Calculated properties

B2 CoGa in Pm-3m, (110) slab, t_film = 10.2 Å; PET-OMat-S (machine-learned potential); specific surface energy 1.3 J m-2
CoCuAl in F-43m, Fe_{Co}, 1/8 substitution; PBEsol (remark: doubtful); unit cell dimension a 5.481 angstrom; average of the 4 shortest interatomic distances from the doping site 2.369 angstrom; volume change per atom 0.906 %
scandium tantalate in Cmmm; PBEsol; volume 12 A^3/atom
α-quartz germanium dioxide, (0001) slab, t_film = 9.4 Å; LDA; ionization potential 8.4 eV
antimony telluride in R-3m, isolated sheet, 1-layer; LDA; E_vac − E_CBM 4.5 eV
2H-SiC in P63mc, neutral C vacancy, 36-atom cell; PBE; mean outward relaxation of the nearest neighbours around the defect -0.029 angstrom; maximum change in position of a host atom 0.054 angstrom
Cd5S4Se in R3m, (11-20) surface, 4.2 Å film; PET-OMAD-S (machine-learned potential); specific surface energy 0.3 J m-2
Co2Cu2Al in I4/mmm, (001) surface, 7.3 Å film; EAM (force field); specific surface energy 1.6 J m-2
CrS2 in I-42d, (110) surface, 7.2 Å film; LDA; net spin moment 0.7 μB/atom
Ga3PAsSb in P3m1, Se substituting for Sb, 1 in 4; PBE+D3(BJ) (remark: doubtful: it includes the strain energy of another functional's geometry); ΔE_sub -0.6 eV
CsTlI2 in P-3m1, (10-10) slab, t_film = 18.0 Å; PBE; specific surface energy 0.1 J m-2
Ga3PAs2 in P3m1, (11-20) slab, t_film = 3.9 Å; PBE; E_vac − E_CBM 3.5 eV
SnGe4SeTe4 in R3m; HSE03; calculated bandgap energy 0.6 eV
NaCl-type rubidium hydride; PBEsol; enthalpy of formation -0.2 eV atom⁻¹; vs expt.: formation enthalpy -52.3 kJ/mol (powder, tabulated standard enthalpy of formation)
zinc-blende gallium arsenide in F-43m; SCAN; calculated bandgap energy 0.6 eV; vs expt.: band gap 1.42 eV (cubic, direct)
Ru5Pt3 in C2; MACE-MPA-0 (machine-learned potential); enthalpy of formation 0.0 eV atom⁻¹
bismuth-I, (0001) slab, t_film = 11.5 Å; PBE (remark: doubtful: the k-mesh, or the interpolation on it, may be too coarse); electronic DOS in a window of about ±0.2 eV centered on the Fermi energy 0.093 states/eV per atom
Ni3PdGeSi3 in Pm; PBEsol; volume 13 A^3/atom
Lu2Al2GeSi in Imm2, (100) slab, t_film = 7.9 Å; PBEsol; mean NN distance 2.590 angstrom; vertical distance between the film's topmost and bottommost nuclei 6.891 angstrom; smallest interatomic separation 2.423 angstrom
La3In4Ga in I4/mcm; revPBE; calculated bandgap energy 0.0 eV
YNbB4 in Pmmm, Ta substituting for Nb, 1 in 4; MACE-MPA-0 (machine-learned potential); ΔE_sub -0.1 eV
FeB-type titanium monosilicide in Pnma, (100) slab, t_film = 16.3 Å; PBE; workfunction 2.9 eV
Sc2AlGa3As6 in P31m; PET-MAD-S 1.6 (machine-learned potential); volume 25 A^3/atom
AlB3N4, sheet; RPBE; E_vac − E_CBM 0.8 eV